[DFT (PBEsol)] MnFeNi2 (I-4m2, No. 119), ε_biax = +3.6% in the (001) plane (remark: not the ground state): volume = 11.4 Å³ per atom
[DFT (PBE)] wurtzite GaN (P63mc): volume = 11.8 Å³ per atom [measured: volume 11.52 Å³/atom (diffraction)]
[DFT (PBEsol)] Ga3As2N5 (I-4m2, No. 119): volume = 12.9 Å³ per atom
[PBEsol+D3(BJ)] hcp cadmium (P6_3/mmc, No. 194): volume = 19.8 Å³ per atom [measured: volume 21.59 Å³/atom (diffraction)]
[PET-OMat-S+D3(BJ) (machine-learned potential)] CdCl2-type nickel chloride, ε_biax = -3% in the (0001) plane: volume = 18.5 Å³ per atom [measured: unstrained NiCl2 (R-3m): volume 20.31 Å³/atom (diffraction)]
[DFT (LDA)] Ge3Sn (P-4m2, No. 115), +2.4% strain applied along the [110] axis: volume = 24.8 Å³ per atom
[PBE+U] ZnFeGaO4 (Imma, No. 74): volume = 11.0 Å³ per atom
[r2SCAN+rVV10] monoclinic zirconia: volume = 11.7 Å³ per atom [measured: volume 11.73 Å³/atom (298 K, diffraction)]
[PET-OMAD-S (machine-learned potential)] PtIr2Al6 (Pmmm, No. 47), ε_biax = -1% in the (001) plane: volume = 16.8 Å³ per atom
[DFT (PBEsol)] zinc-blende CdSe (F-43m): volume = 28.2 Å³ per atom [measured: CdSe (P63mc): volume 28.05 Å³/atom (diffraction)]
[DFT (PBEsol)] KCu2TaSe4 (Ama2, No. 40): volume = 24.8 Å³ per atom [measured: volume 25.52 Å³/atom (diffraction)]
[DFT (PBE)] Nb2Mo2CN3 (P2/m), +2% uniaxial strain along [010]: volume = 10.6 Å³ per atom